When a two-dimensional crystal of In2TeSe (R3m, rhombohedral) (thickness 1 layer) is calculated with hybrid DFT (HSE06), the calculated smallest direct gap is 1.916 eV.
We ran PBE+D3(BJ) on rhombohedral Bi2Se3 (R-3m) (remark: doubtful: the gap is so narrow that the bands may be crossed or inverted) and found that its calculated smallest direct gap is 0.124 eV. Experiment gives Bi2Se3 (R-3m) a band gap of 0.3 eV (quintuple-layer structure, ARPES).
We ran HSE06@PBE on the (11-20) surface of MgZnO2 (R3m) (8.2 Å film) and found that its calculated smallest direct gap is 3.690 eV. When MgZnO2 (alloy, P63mc) is measured, the band gap is 4.5 eV (film).
We ran PBE0@PBE on a (11-20) film of LiGaS2 (about 8 Å thick (on the ordered crystal's own axes)) and found that its calculated smallest direct gap is 3.962 eV.
When α-PbO2-type SnO2(1 0 0) surface (Pbcn, orthorhombic) (slab thickness = 4.8 Å) is calculated with HSE06@PBE, the calculated smallest direct gap is 2.800 eV. Experiment gives SnO2 (Pbcn) a band gap of 3.79 eV (film, (100) face, optical transmittance).
We ran HSE06@PBE on CdZn4SSe4(1 0 0) surface (Imm2, orthorhombic) (slab thickness = 4.1 Å) and found that its calculated smallest direct gap is 3.256 eV.
When rock-salt KF(1 1 0) surface (slab thickness = 9.4 Å) is calculated with DFT (r2SCAN), the calculated smallest direct gap is 5.524 eV. Measurements on bulk KF (Fm-3m) find a band gap of 11.0 eV.
We ran PBE0 on a sheet of InGaSSe (R3m) (3 layers) and found that its calculated smallest direct gap is 2.246 eV.
When a two-dimensional crystal of rucklidgeite (PbBi2Te4) (R-3m, rhombohedral) (2 monolayers) is calculated with hybrid DFT (HSE06), the calculated smallest direct gap is 0.954 eV.
When Al5P4As(1 0 0) surface (I-4, tetragonal) (slab thickness = 13.2 Å) is calculated with hybrid DFT (HSE06), the calculated smallest direct gap is 1.582 eV.
We ran rev-vdW-DF2 on a two-dimensional crystal of Sb2Se3 (Pnma, orthorhombic) (thickness 1 layer) and found that its calculated smallest direct gap is 0.861 eV. In the lab, bulk Sb2Se3 (orthorhombic, Pnma) shows a smallest direct gap of 1.17 eV (298 K).
When Tl2SnCl6(1 1 1) surface (Fm-3m, cubic) (slab thickness = 11.9 Å) is calculated with DFT (LDA), the calculated smallest direct gap is 2.006 eV.
We ran DFT (LDA) on a two-dimensional crystal of In3GaSe4 (Pm, monoclinic) (thickness 1 layer) and found that its calculated smallest direct gap is 1.548 eV.
When 2H-SiC(10-10) surface (P63mc, hexagonal) (slab thickness 10.7 Å, H-passivated) is calculated with DFT (PBE), the calculated smallest direct gap is 3.010 eV. When bulk SiC (3C, F-43m) is measured, the smallest direct gap is 6.0 eV (298 K).
We ran HSE06@PBE on diamond cubic Si (Fd-3m, cubic) and found that its calculated smallest direct gap is 3.288 eV. Measurements on Si (Fd-3m) find a smallest direct gap of 3.45 eV (diamond, single crystal, onset of direct transitions).
When Al6P2As3Sb (Cm, monoclinic) is calculated with DFT (r2SCAN), the calculated smallest direct gap is 1.932 eV.
When a two-dimensional crystal of β-GaS (P63/mmc, hexagonal) (3 monolayers) is calculated with GLLB-SC, the calculated smallest direct gap is 3.254 eV. Experiment gives bulk GaS (P63/mmc) a smallest direct gap of 2.83 eV (single crystal, 298 K, E0 reflection peak at zone centre, possibly excitonic, same for both polarizations).
We ran hybrid DFT (HSE06) on NaCl-type NaI(1 1 0) surface (slab thickness = 6.8 Å) and found that its calculated smallest direct gap is 3.938 eV. Measurements on bulk NaI (Fm-3m) find a band gap of 5.9 eV (at an uncertain temperature).
When InScO3(1 0 0) surface (C2/m, monoclinic) (slab thickness = 11.5 Å) is calculated with AM05, the calculated smallest direct gap is 2.197 eV.
When InGaN2 (R3m, rhombohedral) is calculated with DFT (PBEsol), the calculated smallest direct gap is 0.214 eV. In the lab, In0.5Ga0.5N (alloy, wurtzite, P63mc) shows a band gap of 1.75 eV (film, 295 K, optical absorption).
When a (1 1 0)-oriented surface of diamond (C) (slab thickness 3.8 Å, H-passivated) is calculated with HSE06@PBE, the calculated smallest direct gap is 3.583 eV. Experimentally, bulk C (diamond, Fd-3m) has a smallest direct gap of 7.35 eV.
We ran RPBE on CaMg2Sb2 (P-3m1, trigonal) and found that its calculated smallest direct gap is 1.437 eV.
When Al2CS(11-20) surface (R3m, rhombohedral) (slab thickness = 3.5 Å) is calculated with DFT (PBE), the calculated smallest direct gap is 1.862 eV.
We ran DFT (LDA) on MgZnSe2(11-20) surface (R3m, rhombohedral) (slab thickness = 16.6 Å) and found that its calculated smallest direct gap is 1.698 eV.
When a sheet of CdCl2 (P-4m2) (1 layer) is calculated with HSE06@PBE, the calculated smallest direct gap is 5.015 eV. In the lab, bulk CdCl2 (R-3m) shows a band gap of 6.4 eV (single crystal, near-normal-incidence reflectance).
We ran MS2 on SnGeSeTe(11-20) surface (R3m, rhombohedral) (slab thickness = 8.5 Å) and found that its calculated smallest direct gap is 0.884 eV.
When a two-dimensional crystal of alpha-SnS (3 monolayers) is calculated with hybrid DFT (HSE06), the calculated smallest direct gap is 1.959 eV. When bulk SnS (alpha-SnS, orthorhombic Pnma) is measured, the smallest direct gap is 1.3 eV (single crystal, 300 K, spectroscopic ellipsometry).
We ran PBE0@PBE on CdZnTe2(11-20) surface (R3m, rhombohedral) (slab thickness = 8.8 Å) and found that its calculated smallest direct gap is 3.097 eV.
We ran DFT (r2SCAN) on anticotunnite Na2S and found that its calculated smallest direct gap is 2.949 eV.
We ran DFT (r2SCAN) on AlTaO4(0 0 1) surface (P2/c, monoclinic) (slab thickness = 7.3 Å) and found that its calculated smallest direct gap is 3.434 eV.
We ran DFT (LDA) on the (010) surface of In2Ga2AlP5 (Imm2) (6.0 Å film) and found that its calculated smallest direct gap is 0.626 eV.
When the (001) surface of ZrTiO4 (P21) (5.1 Å film) is calculated with vdW-DF-C09, the calculated smallest direct gap is 2.832 eV. In the lab, bulk ZrTiO4 (alloy, Pbcn) shows a band gap of 3.65 eV (diffuse reflectance at room temperature).